Simulation summary

Task: estimate the r2SCAN+D3(BJ) result for beta-HfNBr (R-3m).
Answer: density 8.224 g/cm³, mean distance to the nearest neighbour 2.372 Å, lattice constant a 3.604 Å and mean distance from the Hf site to its 4 nearest neighbours 2.131 Å
As measured, it has a = 3.61, c = 29.294 Å (single crystal, single-crystal X-ray diffraction).

Task: estimate the BLYP result for NaLiCdI4 (P2/m) (remark: doubtful).
Answer: hole mass (harmonic mean over directions) 1.014 m_e

Task: estimate the optPBE-vdW result for AuSrO₂ (P4/mmm, tetragonal).
Answer: formation energy -1.64 eV per atom

Q: What does DFT (PBEsol) give for PtBaS₆ (P-1, triclinic) (remark: doubtful)?
A: The mean electron effective mass is 0.65 electron masses.

Q: What does DFT (PBEsol) give for AuRb₂I (R3m, rhombohedral)?
A: The elastic constant C33 is 19.14 GPa, the elastic constant C44 is 8.21 GPa, the Poisson's ratio (Hill average) is 0.309, the longitudinal speed of sound in a polycrystal is 1.943 km/s, the transverse speed of sound in a polycrystal is 1.021 km/s and the elastic Debye temperature is 95.85 K.

Q: What does PET-MAD-S 1.6 (machine-learned potential) give for ordered Y₃MgAl₀.₅In₁.₅ (I4mm, tetragonal) (remark: without LO-TO splitting)?
A: The highest zone-center phonon frequency is 226 cm⁻¹.

Q: What does DFT (PBEsol) give for AuK₂F (R-3m, rhombohedral)?
A: The elastic Debye temperature is 153.7 K.

Task: estimate the DFT (PBEsol) result for Ti2Rh (I4/mmm) (-3% uniaxial strain along [001]).
Answer: density of states within about 0.2 eV of the Fermi level 0.521 states/eV per atom, mean Fermi velocity 3.846 10⁵ m/s, energy relative to the unstrained cell 8.294 meV/atom and uniaxial stress, positive in tension -5.968 GPa

Q: What does PET-OMAD-S (machine-learned potential) give for Cu₃Si₂ (R-3m, rhombohedral)?
A: The elastic constant C44 is 63.01 GPa, the Poisson's ratio (Hill average) is 0.372, the longitudinal speed of sound in a polycrystal is 5.151 km/s, the transverse speed of sound in a polycrystal is 2.325 km/s and the elastic Debye temperature is 339.2 K.

Q: What does MACE-MPA-0 (machine-learned potential) give for W5Pb (Cmmm)?
A: The lowest optical phonon at the zone centre (negative if imaginary) is 15.04 cm⁻¹.

Q: What does DFT (PBEsol) give for IrSr₂O₃ (Immm, orthorhombic)?
A: The formation energy is -2.06 eV per atom.

Task: estimate the PBEsol+D3(BJ) result for Mg3SnS4 (P4/mmm) (+3.6% shear strain between [100] and [001]).
Answer: density of states within about 0.2 eV of the Fermi level 0.023 states/eV per atom

Q: What does DFT (PBEsol) give for TaKO₃ (Pm-3m, cubic)?
A: The lattice constant a is 3.985 Å, the density is 7.032 g/cm³, the mean distance to the nearest neighbour is 2.158 Å, the shortest distance from O to its first shell of neighbours is 1.993 Å and the longest distance from O to its first shell of neighbours is 1.993 Å.
In experiments on TaKO3 (Pm-3m), a = 3.988 Å (cubic perovskite) and the density is 7.012 g/cm³ (cubic perovskite).

Task: estimate the DFT (r2SCAN) result for RuBa₂H₆ (Fm-3m, cubic) (remark: without LO-TO splitting).
Answer: highest zone-center phonon frequency 1724 cm⁻¹

Q: What does DFT (r2SCAN) give for Cu₂Ba (P6/mmm, hexagonal)?
A: The bulk modulus is 43 GPa.

Q: What does PBEsol on HSE06 bands + SOC give for r-BS (R-3m, rhombohedral)?
A: The electron mobility at 300 K (mean over directions) is 157.3 cm²/(V s), the electron mobility at 300 K (in the basal plane) is 194.7 cm²/(V s), the electron mobility at 300 K (along c) is 82.40 cm²/(V s), the hole mobility at 300 K (mean over directions) is 164.4 cm²/(V s) and the hole mobility at 300 K (in the basal plane) is 91.20 cm²/(V s).